Computed values

[r2SCAN] Sc4ZrN5 in Immm, (010) surface (remark: on (010), next to N and Sc): barrier to splitting adsorbed H2 in r2SCAN = 0.58 eV, barrier to splitting gaseous H2 in r2SCAN = 0.488 eV, energy of H2's fragments side by side in r2SCAN = 0.32 eV, transition-state energy for splitting H2 in r2SCAN = 0.49 eV
[r2SCAN+rVV10] Y3Cu4Sn4 in Immm, no. 71: volume = 20.3 Å³ per atom
[HSE06] In4Te3 in Pnnm, no. 58: volume = 33.2 Å³ per atom [experiment: volume 31.62 Å³/atom (diffraction)]
[r2SCAN] ScHf6N in C2/c, dilute Sr solute: heat of solution of Sr = 2.64 eV, heat of solution of Sr at saturation = 2.64 eV, change of volume by one atom of Sr = 9.8 Å³
[r2SCAN+rVV10] S2O5F2 in P-421c: calculated band gap = 6.69 eV
[HSE06] Cu2CdSiTe2Se2 in C2, no. 5: calculated least direct gap = 1.36 eV, calculated band gap with spin-orbit coupling = 1.24 eV
[r2SCAN] NbSi in Immm: volume = 16.6 Å³ per atom
[r2SCAN] Ca3Zn2Ge3 in Cmcm, no. 63: shear modulus = 42 GPa, Young's modulus = 101 GPa
[HSE06] CdZnGe2As4 in I-4, no. 82: calculated band gap = 0.79 eV
[r2SCAN+rVV10] Zr2TiO6 in Pbcn, no. 60: density = 5.56 g/cm³, energy above competing phases = 11 meV/atom, cohesive energy = 7.43 eV/atom
[r2SCAN] SrZrTeO6 in P312: bulk modulus = 95 GPa
[the study of adsorption in HSE06+D4 (starting from r2SCAN's structures)] NiIrSi(111) surface in F-43m, no. 216: adsorption energy of H by HSE06+D4 = -0.66 eV, adsorption energy of CO by HSE06+D4 = -2.04 eV, adsorption energy of H less that of CO by HSE06+D4 = 1.38 eV
[PBEsol] HfFeSi in Pnma: bulk modulus = 197 GPa
[r2SCAN] Nb3W5(13-41) surface in R-3m, no. 166: surface energy = 3.35 J/m²
[vdW-DF-cx] tetradymite Bi2Te2S: calculated band gap = 0.16 eV [experiment: band gap 0.22 eV (polycrystal, from the Seebeck coefficient against temperature)]
[r2SCAN+rVV10] Ba2SiS4 in Pnma, no. 62: net magnetic moment = 0.00 μB per atom
[RPBE] Mo2Ga2C(0001) surface in P6_3/mmc, no. 194: adsorption energy of H by RPBE = -0.30 eV, adsorption energy of Cl by RPBE = -1.14 eV, adsorption energy of H less that of Cl by RPBE = 0.84 eV
[PBEsol] La4Ir in I41/amd: mean energy of a set of vacancies = 1.61 eV
[r2SCAN+U] Gd2MoO6 in C2/c, neutral Mo vacancy: change of the net moment by a vacancy = 0.00 μB
[HSE06] AlSiTe3 in P-31m, no. 162: calculated least direct gap = 1.91 eV, calculated band gap with spin-orbit coupling = 1.56 eV
[r2SCAN] Ba2ZnGa in P2_1/m, no. 11 (remark: the magnetic order is undecided): net magnetic moment = 0.14 μB per atom
[the study of doping limits (r2SCAN, against HSE06's band edges)] BaAu2O4 in I4_1/a, no. 88: n-type doping limit below the conduction-band bottom = -0.36 eV
[r2SCAN+rVV10] Sn3GeTe4 in R3m: density = 6.25 g/cm³, energy above competing phases = 19 meV/atom, cohesive energy = 3.27 eV/atom
[r2SCAN] CrMnSb2 in P-3m1, no. 164: bulk modulus = 66 GPa